- PtAg$_6$F$_{12}$ (R$\bar{3}$): r2SCAN maximum local magnetic moment 0.21 Bohr magnetons, J$_s$ 0.08 T, abs(P(E$_F$)) 100 %, energy of the lowest non-ferromagnetic order relative to the ferromagnetic state 6 meV per magnetic atom
- Cu$_9$O$_{10}$ (P$\bar{1}$): r²SCAN+U+rVV10 maximum local magnetic moment 0.65 Bohr magnetons, J$_s$ 0.00 T, energy of the lowest non-ferromagnetic order relative to the ferromagnetic state -47 meV per magnetic atom
- Mn$_{17}$Mg$_{13}$O$_{48}$ (P$\bar{1}$): r²SCAN+U maximum local magnetic moment 2.60 Bohr magnetons, J$_s$ 0.69 T, energy of the lowest non-ferromagnetic order relative to the ferromagnetic state 2 meV per magnetic atom
- Ca4IrO6 (R-3c): r2SCAN (remark: the magnetic order is undecided) maximum local magnetic moment 0.46 Bohr magnetons, J$_s$ 0.08 T, energy of the lowest non-ferromagnetic order relative to the ferromagnetic state 4 meV per magnetic atom [measured: ordered moment = 0.42 μB (for Ir, 4 K, neutron powder diffraction)]
- Ta$_7$MnGd$_8$O$_{32}$ (C2): r2SCAN (remark: the magnetic order is undecided) maximum local magnetic moment 6.88 Bohr magnetons, J$_s$ 0.04 T, energy of the lowest non-ferromagnetic order relative to the ferromagnetic state -1 meV per magnetic atom
- marcasite-type NiSe2 (Pnnm): r²SCAN+rVV10 maximum local magnetic moment 1.15 Bohr magnetons, J$_s$ 0.00 T, energy of the lowest non-ferromagnetic order relative to the ferromagnetic state -139 meV per magnetic atom
- Mo$_2$LiO$_6$ (P4$_2$/mnm): r2SCAN (remark: the magnetic order is undecided) maximum local magnetic moment 0.13 Bohr magnetons, J$_s$ 0.05 T, abs(P(E$_F$)) 29 %, energy of the lowest non-ferromagnetic order relative to the ferromagnetic state 3 meV per magnetic atom
- Ni$_{18}$Ca$_4$Sr (R3m): r2SCAN (remark: the magnetic order is undecided) maximum local magnetic moment 0.60 Bohr magnetons, J$_s$ 0.28 T, abs(P(E$_F$)) 55 %, energy of the lowest non-ferromagnetic order relative to the ferromagnetic state 0.0 meV per magnetic atom